Calculated properties

LDA predicts that SiH3Br (Cmc21) (under 4 GPa pressure) (remark: doubtful: it relaxed to a cell whose proportions differ from the given one's by over 8%) has a volume per atom of 12 Å³/atom.
HSE06 gives NiLi3 (P4/mmm) (remark: doubtful: it relaxed to a cell whose proportions differ from the given one's by over 8%) a volume per atom of 15 Å³/atom.
r2SCAN+rVV10 predicts that Ta2O5 (Cmmm) has a volume per atom of 14 Å³/atom. As measured, Ta2O5 (Pmmm) has a volume of 12.73 Å³/atom (diffraction).
BLYP gives LaPbSbO6 (P312) (at 10 GPa) a volume per atom of 15 Å³/atom.